DFT results

When C4O6 (P21/c) is calculated with HSE06+D3(BJ), the theoretical smallest direct gap is 5.051 eV.

When Tl2HfBr6 (C2/m) is calculated with DD-RSH-CAM+SOC, the theoretical smallest direct gap is 5.048 eV.

When Cu₂TiSTe₂ (C2/m, no. 12) (lattice parameters set to Cu₂ZrSTe₂ values) is calculated with HSE06, the theoretical smallest direct gap is 0.854 eV.

We ran r2SCAN on ordered CdS₀.₂₅Se₀.₇₅ (R3m, no. 160) ((0001)-plane biaxial strain: +2%, cell clamped out of plane) and found that its theoretical smallest direct gap is 1.010 eV.

When lead metasilicate (PbSiO₃) (Pm3̄m, no. 221) ((001)-plane biaxial strain: -3%) is calculated with LC-ωPBE, the theoretical smallest direct gap is 8.353 eV.

We ran DD-RSH-CAM on NaInH₄ (Cmcm, no. 63) and found that its theoretical smallest direct gap is 7.199 eV.

When Co₂GeS₄ (I4̄2m, no. 121) is calculated with HSE06, the theoretical smallest direct gap is 2.878 eV and the maximum site-projected spin moment is 2.467 μ_B.

We ran HSE06 on RbKPdH2 (I4mm) and found that its theoretical smallest direct gap is 2.059 eV.

Experiment gives Sr3Sc2Ag2O5Se2 (I4/mmm) a band gap of 2.4 eV (polycrystal, 295 K, diffuse reflectance). We ran HSE06 on Sr3Sc2Ag2O5Se2 (I4/mmm) and found that its theoretical smallest direct gap is 2.316 eV.

We ran rev-vdW-DF2 on Ag₂PbI₄ (C2/m, no. 12) and found that its theoretical smallest direct gap is 2.116 eV.

When Ba₂Y₂O₅ (C2/m, no. 12) ([100] axis strained uniaxially by -3%) is calculated with ωB97X, the theoretical smallest direct gap is 9.285 eV.

When Mg2In2O5 (R3m) (+3% uniaxial strain along [0001], other dimensions held) is calculated with HSE06, the theoretical smallest direct gap is 3.054 eV.

We ran GW (G₀W₀@HSE06) on Be₄SeO₇ (F4̄3m, no. 216) (lattice parameters set to Be₄TeO₇ values) and found that its theoretical smallest direct gap is 2.712 eV.

We ran LDA on CaY4Se7 (Cm) and found that its theoretical smallest direct gap is 1.050 eV.

We ran LDA on SrO2 (C2/c) (at 7.5 GPa) and found that its theoretical smallest direct gap is 2.670 eV.

When BaCaSn (P4/nmm) is calculated with HSE06, the theoretical smallest direct gap is 0.717 eV.

When GaAl₂P₃ (P3m1, no. 156) is calculated with AM05, the theoretical smallest direct gap is 2.069 eV.

When Na₂Ga₂OSe₃ (C2, no. 5) is calculated with r2SCAN, the theoretical smallest direct gap is 2.529 eV.

In the lab, GaAlO3 (alloy, R-3c) shows a band gap of 6.45 eV (film, XPS energy-loss onset). When GaAlO₃ (R3m, no. 160) is calculated with M06-2X, the theoretical smallest direct gap is 7.388 eV.

We ran r2SCAN on CsCl-type barium telluride ((001)-plane biaxial strain: -1%) and found that its theoretical smallest direct gap is 1.414 eV.

When Ag₂SnGeBr₆ (R3, no. 146) ([0001] axis strained uniaxially by -4.5%) is calculated with LDA, the theoretical smallest direct gap is 2.414 eV.

When In2AlN3 (P3m1) (at 15 GPa) is calculated with HSE06, the theoretical smallest direct gap is 1.661 eV.

In the lab, unstrained Cu2SiS3 (Cc) shows a band gap of 2.56 eV (powder). We ran ωB97X on monoclinic Cu₂SiS₃ (shear strain of +1.8% between the [010] and [100] directions) and found that its theoretical smallest direct gap is 7.489 eV.

We ran HISS on Sc₅Al₂N₇ (R3̄m, no. 166) ((0001)-plane biaxial strain: +0.5%) and found that its theoretical smallest direct gap is 3.138 eV.

We ran HSE12s on InGaAl₂P₄ (R3m, no. 160) and found that its theoretical smallest direct gap is 2.252 eV.

We ran PBEsol on AgAlSiO₄ (I4̄, no. 82) and found that its theoretical smallest direct gap is 2.551 eV.

When aluminium arsenate (AlAsO₄) (I4₁md, no. 109) is calculated with HSE06, the theoretical smallest direct gap is 2.845 eV and the hole effective mass (harmonic mean over directions) is 1.320 m_e.

We ran HISS on Na₂MgTiTe₄ (P2/m, no. 10) (remark: doubtful) and found that its theoretical smallest direct gap is 0.591 eV.

When HfTi₂S₆ (P3̄1m, no. 162) ((0001)-plane biaxial strain: -0.5%) is calculated with TPSS, the theoretical smallest direct gap is 0.865 eV.

When MgZn5S4Te2 (Cm) is calculated with HSE06, the theoretical smallest direct gap is 1.984 eV.

Experimentally, MgSe (zincblende, F-43m) has a band gap of 4.0 eV. When magnesium selenide (MgSe) (P4₂/mnm, no. 136) is calculated with WC, the theoretical smallest direct gap is 2.393 eV.

In experiments on MoTe2 (P63/mmc), the smallest direct gap is 1.06 eV (roughly, as the A exciton's energy, at an unstated temperature, by spectroscopic ellipsometry, on exfoliated multilayer flakes). We ran HSE06 on molybdenum ditelluride (MoTe₂) (P6̄m2, no. 187) and found that its theoretical smallest direct gap is 1.430 eV.